{"compound": "W₂TaN₃", "space_group": "Immm", "method": "DFT-PBEsol", "density [g/cm³]": 16.04, "mean distance to the nearest neighbour [Å]": 2.140, "lattice constant a [Å]": 2.792, "lattice constant b [Å]": 4.278, "lattice constant c [Å]": 10.24, "mean distance from the Ta site to its 6 nearest neighbours [Å]": 2.212}
{"compound": "GeSiC₂", "space_group": "P3m1", "system": "P3m1 order with 12% unlike pairs", "method": "DFT (LDA)", "remark": "doubtful: it includes the strain energy of another functional's geometry", "energy relative to the P3m1 order with 25% unlike pairs [meV/atom]": 0.479}
{"compound": "NiFe", "space_group": "C2/c", "method": "DFT-PBEsol", "volume [Å³/atom]": 10.8, "experimental value": "NiFe (P4/mmm): volume = 11.49 Å³/atom (diffraction)"}
{"compound": "hcp Sc", "space_group": "P63/mmc", "method": "revPBE", "density of states within about 0.2 eV of the Fermi level [states/eV per atom]": 1.914, "mean Fermi velocity [10⁵ m/s]": 2.433}
{"compound": "Sr₂ScTaO₆", "space_group": "C2/c", "method": "DFT-PBEsol", "remark": "doubtful", "hole mass (harmonic mean over directions) [m_e]": 1.982}
{"compound": "InGaAlP₃", "space_group": "P3m1", "method": "DFT (r2SCAN)", "computed smallest direct gap [eV]": 1.510}
{"compound": "CdSe", "space_group": "Fm-3m", "method": "DFT-PBEsol", "remark": "doubtful", "density of states within about 0.2 eV of the Fermi level [states/eV per atom]": 0.202}
{"compound": "B2 VRu", "space_group": "Pm-3m", "method": "DFT (LDA)", "density of states within about 0.2 eV of the Fermi level [states/eV per atom]": 1.493, "mean Fermi velocity [10⁵ m/s]": 3.237, "shear modulus (Hill average) [GPa]": 86.85, "Young's modulus (Hill average) [GPa]": 237.0, "elastic constant C11 [GPa]": 371.5, "elastic constant C12 [GPa]": 250.3}
{"compound": "aluminium trifluoride", "space_group": "Pm3̄m", "system": "-3% biaxial strain in the (001) plane", "method": "hybrid DFT (HSE06)", "computed band gap [eV]": 10.31, "experimental value": "unstrained AlF3 (R-3c): band gap = 11.0 eV (approximate value)"}
{"compound": "monoclinic wolframite scandium orthoniobate", "system": "-1% biaxial strain in the (001) plane", "method": "DFT-PBEsol", "energy relative to the unstrained cell [meV/atom]": 2.424, "mean in-plane stress, positive in tension [GPa]": -3.035}
{"compound": "ZrSi3Ge4", "space_group": "P3m1", "method": "rSCAN", "remark": "doubtful: the gap is so narrow that the bands may be inverted", "mean electron effective mass [m_e]": 1.02}
{"compound": "MgSnSe₂", "space_group": "P4mm", "method": "rev-vdW-DF2", "volume [Å³/atom]": 27.3}